First-principles data

phi-In2Ag [I4/mcm, tetragonal] ((110) in-plane biaxial strain of -1.5%) was studied in TM, where its mean density of states in a window of roughly ±0.2 eV centred on E_F equals 0.388 states/eV per atom, its energy difference ΔE with respect to the unstrained lattice equals 1.240 meV atom⁻¹ and its average of the two in-plane principal stresses (tension taken as positive) equals -0.767 GPa.

Within r2SCAN, tetragonal cobalt niobium silicide Co2NbSi2 [I4/mmm, tetragonal] ((100) in-plane biaxial strain of +2.4%) is found to have a mean density of states in a window of roughly ±0.2 eV centred on E_F of 0.467 states/eV per atom, an energy difference ΔE with respect to the unstrained lattice of 17.16 meV atom⁻¹ and an average of the two in-plane principal stresses (tension taken as positive) of 8.718 GPa.

LiPtAl2 [Fm-3m] was studied in PBEsol, where its mean atomic volume equals 13.8 Å³ per atom. In the lab, it shows a volume of 13.44 Å³/atom (diffraction).

Zr2TaSiC4 [P3m1] was studied in HSE06, where its calculated E_gap equals 0.00 eV.

Within optB88-vdW, monoclinic niobium tungsten sulfide NbWS4 [P2/m, monoclinic] (remark: doubtful: it includes the strain energy of another functional's geometry) is found to have a mixing energy relative to NbS2 and WS2 in the P-3m1 structure of -0.378 meV atom⁻¹.

Within HSE03, tetragonal Ga2ZnGeN4 [I-42m, tetragonal] is found to have a calculated E_gap of 2.76 eV. Experiment gives Ga2ZnGeN4 (alloy, P63mc) a band gap of 3.02 eV.

zinc-blende magnesium telluride ((001) in-plane biaxial strain of +1.6%) was studied in PET-OMat-S (machine-learned potential), where its orientation-averaged phonon thermal conductivity at 300 K equals 16.10 W m-1 K-1, its lattice thermal conductivity perpendicular to the c axis at 300 K equals 16.50 W m-1 K-1, its lattice thermal conductivity κ_L along c at 300 K equals 15.31 W m-1 K-1 and its isotropic average of the lattice thermal conductivity tensor at 300 K in the absence of isotopic disorder equals 16.77 W m-1 K-1.

rhombohedral In7N2P4As [R3m, rhombohedral] was studied in r2SCAN (remark: without LO-TO splitting), where its highest optical phonon frequency at Γ equals 516 cm^-1.